DFT results

According to r2SCAN, trigonal CaZn2Bi2 (P-3m1) (remark: without LO-TO splitting) has a highest-frequency Γ mode without LO–TO splitting of 175 cm⁻¹. According to PET-OMat-S (machine-learned potential), rhombohedral Sn4S2SeTe (R3m) (remark: without LO-TO splitting) has a highest-frequency Γ mode without LO–TO splitting of 213 cm⁻¹. At the HISS level, tetragonal Ta2CrRu (P4/mmm) (remark: without LO-TO splitting) shows a highest-frequency Γ mode without LO–TO splitting of 334 cm⁻¹. According to r2SCAN, tetragonal Cs2UO4 (I4/mmm) (+1.5% equibiaxial strain in (001)) (remark: without LO-TO splitting) has a highest-frequency Γ mode without LO–TO splitting of 683 cm⁻¹. At the SevenNet-0 (machine-learned potential) level, IrNi6Cu (P4/mmm) (remark: without LO-TO splitting) shows a highest-frequency Γ mode without LO–TO splitting of 271 cm⁻¹. At the PET-OMat-S (machine-learned potential) level, hexagonal La2PdNiBi2 (P-6m2) (remark: without LO-TO splitting) shows a highest-frequency Γ mode without LO–TO splitting of 170 cm⁻¹. According to PBEsol, Ti2VAu (P42/mmc) (remark: without LO-TO splitting) has a highest-frequency Γ mode without LO–TO splitting of 355 cm⁻¹. At the PBEsol level, tetragonal Mg2CuAlTe4 (I-42m) (remark: without LO-TO splitting) shows a highest-frequency Γ mode without LO–TO splitting of 300 cm⁻¹. According to MACE-MPA-0 (machine-learned potential), UB2C (R-3m) (remark: without LO-TO splitting) has a highest-frequency Γ mode without LO–TO splitting of 1328 cm⁻¹. According to r2SCAN, monoclinic SiO2 (P21/c) (remark: without LO-TO splitting) has a highest-frequency Γ mode without LO–TO splitting of 1264 cm⁻¹. When SiO2 (rutile (stishovite), P42/mnm) is measured, the highest zone-centre phonon is 967 cm⁻¹ (Raman scattering). At the Stillinger-Weber (force field) level, ZnHgSe2 (P-4m2) (remark: without LO-TO splitting) shows a highest-frequency Γ mode without LO–TO splitting of 320 cm⁻¹. According to r2SCAN+D3(BJ), triclinic C12H16Cl2AgN4O8 (P-1) (remark: without LO-TO splitting) has a highest-frequency Γ mode without LO–TO splitting of 3511 cm⁻¹. At the MACE-MPA-0 (machine-learned potential) level, orthorhombic CaAu5Ge2 (Immm) (remark: without LO-TO splitting) shows a highest-frequency Γ mode without LO–TO splitting of 207 cm⁻¹. According to PBEsol, rhombohedral Pb2HgSnS4 (R-3m) (remark: without LO-TO splitting) has a highest-frequency Γ mode without LO–TO splitting of 232 cm⁻¹. At the HSE06 level, tetragonal AuAlS2 (I-42d) (remark: without LO-TO splitting) shows a highest-frequency Γ mode without LO–TO splitting of 445 cm⁻¹. According to optB88-vdW, cubic Mg2Si (Fm-3m) (uniaxially strained by +2.4% along [111], zero transverse strain) (remark: without LO-TO splitting) has a highest-frequency Γ mode without LO–TO splitting of 271 cm⁻¹. Experiment gives unstrained Mg2Si (Fm-3m) a highest zone-centre phonon of 266.9 cm⁻¹ (300 K, infrared-active TO mode).